First-principles data

1. hexagonal Ge₃Sb₂O₉ in #176: HSEsol theoretical smallest direct gap 4.87 eV, theoretical fundamental gap including spin–orbit effects 4.54 eV, density 4.83 g/cm3, ΔE vs. competing phases 36 meV per atom
2. orthorhombic BaCu₂Te₂ in #62: HSE06+D3 theoretical smallest direct gap 1.15 eV, theoretical fundamental gap including spin–orbit effects 0.99 eV, density 7.08 g/cm3, ΔE vs. competing phases -29 meV per atom
3. monoclinic Y₂Zn₂S₅ in #15: DFT-HSE06 theoretical smallest direct gap 3.72 eV
4. LuCuThS4 in P4122: DFT-HSE06 theoretical smallest direct gap 1.70 eV, theoretical fundamental gap including spin–orbit effects 1.69 eV
5. tetragonal Sr₂MgTeO₆: DFT-HSE06 theoretical smallest direct gap 4.58 eV, theoretical fundamental gap including spin–orbit effects 4.58 eV
6. orthorhombic Mg₃Cr₂F₁₂ in #18: DFT-HSE06 theoretical smallest direct gap 5.09 eV
7. tetragonal CuBe₂InTe₄ in #121: HSE06+D3 theoretical smallest direct gap 2.22 eV, theoretical fundamental gap including spin–orbit effects 1.22 eV, density 5.87 g/cm3, ΔE vs. competing phases 36 meV per atom
8. tetragonal SrHgMo₂O₈ in #82: DFT-HSE06 theoretical smallest direct gap 3.28 eV, theoretical fundamental gap including spin–orbit effects 3.19 eV
9. Lu2O2Se in I4/mmm: DFT-HSE06 theoretical smallest direct gap 3.31 eV, theoretical fundamental gap including spin–orbit effects 2.62 eV
10. orthorhombic NaSrSmO₃ in #44: DFT-HSE06 (remark: 4f levels left out) theoretical smallest direct gap 5.01 eV, theoretical fundamental gap including spin–orbit effects 4.99 eV
11. BaLaScO4 in Pnma: DFT-HSE06 theoretical smallest direct gap 4.78 eV, theoretical fundamental gap including spin–orbit effects 4.76 eV, density 5.95 g/cm3, ΔE vs. competing phases 27 meV per atom
12. trigonal B₄O₃N₂ in #157: DFT-HSE06 theoretical smallest direct gap 5.18 eV
13. CsPr3CTe3 in P63/m: DFT-HSE06 (remark: 4f levels left out) theoretical smallest direct gap 0.26 eV
14. K16Cd8Te15 in C2: r2SCAN+rVV10 theoretical smallest direct gap 1.37 eV
15. tetragonal KGaGe₄Se₁₀ in #82: DFT-HSE06 theoretical smallest direct gap 2.88 eV, theoretical fundamental gap including spin–orbit effects 2.65 eV
16. triclinic MnGa₂AlO₆ in #2: DFT-HSE06 theoretical smallest direct gap 3.31 eV, density 5.08 g/cm3, ΔE vs. competing phases 15 meV per atom
17. rhombohedral TiSi₂N₄ in #148: DFT-HSE06 theoretical smallest direct gap 3.36 eV, density 3.33 g/cm3, ΔE vs. competing phases 105 meV per atom
18. Bi3SbS6 in Pm: r2SCAN+rVV10 theoretical smallest direct gap 1.28 eV
19. triclinic Be₈Sn₅Se₁₀Cl₁₆ in #2: DFT-HSE06 theoretical smallest direct gap 1.51 eV
20. ZnIn2TiO6 in R3: DFT-HSE06 theoretical smallest direct gap 4.24 eV, theoretical fundamental gap including spin–orbit effects 4.16 eV
21. cubic Bi₁₃O₂₀ in #195: DFT-HSE06 theoretical smallest direct gap 1.81 eV, theoretical fundamental gap including spin–orbit effects 1.78 eV, density 9.10 g/cm3, ΔE vs. competing phases 33 meV per atom
22. MgAl28O42 in R3: DFT-HSE06 theoretical smallest direct gap 3.12 eV
23. monoclinic Al₁₇P₁₈H₃ in #8: DFT-HSE06 theoretical smallest direct gap 2.63 eV
24. beta-As2Te3 in R-3m: DFT-HSE06 theoretical smallest direct gap 0.41 eV; vs experiment: As2Te3 (monoclinic, C2/m): band gap = 1.0 eV (0 K)
25. NaSi19C18H15 in P1: DFT-HSE06 theoretical smallest direct gap 2.92 eV
26. Sn2Ge2Te2SeS in Pmc21: DFT-HSE06 theoretical smallest direct gap 0.79 eV
27. MgSiO3 in Pbcn: DFT-HSE06 theoretical smallest direct gap 6.63 eV; vs experiment: MgSiO3 (enstatite, Pbca): band gap = 8.8 eV (300 K, normal-incidence specular reflectance)
28. tetragonal divanadium pentoxide in #85: DFT-HSE06 theoretical smallest direct gap 2.41 eV, density 3.09 g/cm3, ΔE vs. competing phases -39 meV per atom; vs experiment: V2O5 (Pmmn): smallest direct gap = 2.3 eV (powder, diffuse reflectance); V2O5 (shcherbinaite, Pmmn): density = 3.36 g/cm³ (synthetic)
29. cubic Na₂LiSb in #216: DFT-HSE06 theoretical smallest direct gap 1.69 eV
30. rhombohedral ScGeTe₃ in #148: DFT-HSE06 theoretical smallest direct gap 1.62 eV, theoretical fundamental gap including spin–orbit effects 0.85 eV
31. tetragonal BaCu₄Se₃ in #123: DFT-HSE06 theoretical smallest direct gap 0.89 eV, theoretical fundamental gap including spin–orbit effects 0.81 eV
32. monoclinic Cu₅Ga₂Al₃O₁₀ in #12: DFT-HSE06 theoretical smallest direct gap 3.08 eV, theoretical fundamental gap including spin–orbit effects 3.07 eV